compound	space group	system	method	remark	computed electronic band gap [eV]	experiment
SrRh6Sn3As	P-6m2	+2.25% shear strain between [11-20] and [1-100]	DFT-r2SCAN	-	0.00	-
ZrNb2S4Te2	P-3m1	-	DFT-HSE06	-	0.00	-
CsCl-type PuTe	-	-	DFT-PBEsol	-	0.00	-
Cu2Sr2O5	Pbam	uniaxial strain ∥ [001]: -1%	DFT-PBEsol	-	0.00	-
C5FeS5	C2/c	-	LDA+U	-	1.44	-
H4Hg2N2BrCl	Pmm2	+2.4% biaxial strain in the (001) plane	DD-r²SCANH	-	4.36	-
SnCdAg2Te4	I-42m	uniaxial strain ∥ [001]: +1%	DFT-r2SCAN	doubtful: the gap is so narrow that the bands may be crossed or inverted	0.12	-
SrPbNb4O12	P2/m	on the lattice of BaSrNb4O12	DFT-PBEsol	-	2.46	-
KLiSO4	I-4	-	DFT-HSE06	-	7.15	-
Ti3TaCo4Al4	Pmm2	-	HISS	-	0.00	-
NiCo4Fe5	P4/m	under +3% shear between [100] and [001]	PBEsol+DMFT	-	0.00	-
CsTaCl6	R-3	-	WC	-	2.39	-
inverse perovskite SnCa3O	-	-	OFR2	doubtful: the gap is so narrow that the bands may be crossed or inverted	0.11	-
Ni7Mo	Fm-3m	-1.5% (001) biaxial strain	PBEsol+DMFT	-	0.00	-
Cr3WV4N4	Amm2	-	DFT-PBEsol	-	0.00	-
SnCdSb2	Pmn21	-	DFT-HSE06	-	0.00	-
Na2SnBrI3	I4mm	at 1.5 GPa	DFT-HSE06	-	0.97	-
C18H10Cl2O2S2	P-1	uniaxial strain ∥ [100]: -2.4%	HSE06+D3(BJ)	-	2.00	unstrained C18H10Cl2O2S2 (P-1): optical gap = 2.08 eV (295 K, optical spectroscopy)
ZrTi2Pt3Si3	P3m1	+2% biaxial strain in the (0001) plane, other dimensions held	M08-SO	-	3.54	-
GaIn3NAs3	R3m	-	DFT-HSE06	-	0.00	-
NiCu3Ti12	I4/mmm	-	DFT (LDA)	-	0.00	-
Ac4SiGeI4	P2/m	+2.4% biaxial strain in the (001) plane, other dimensions held	B1WC	-	1.12	-
Rh5Pd3Mo	Imm2	-	optB88-vdW	-	0.00	-
Al3In3P2Sb3As	P1	lattice fixed to that of In3Ga3P2Sb3As	DFT-PBEsol	-	0.43	-
LuSe2	Pmmn	+3% uniaxial strain along [100], other dimensions held	DFT-PBEsol	doubtful: the cells may differ in a second way, such as a distortion that only some of them made, so their differences needn't come from the stated change	0.00	-
Zn5ZrSc4	P4/mmm	-	WC	-	0.00	-
MgCN2	R-3m	(11-20) in-plane biaxial strain of -1.5%, no out-of-plane cell relaxation	M06-SX	-	5.78	-
In7Ir2Ca	I4/mmm	-	DFT-PBEsol	-	0.00	-
In2Co	Fddd	uniaxial strain ∥ [001]: +1.5%	HISS	-	0.00	-
In6P3AsSb2	P3m1	uniaxially strained by +2% along [0001], zero transverse strain	M06-HF	-	4.04	-
Fe2Co3Pd4	C2/m	-	DFT-HSE06	-	0.00	-
ZrSe2O6	P-3m1	+1.5% biaxial strain in the (0001) plane	DSH	-	6.63	-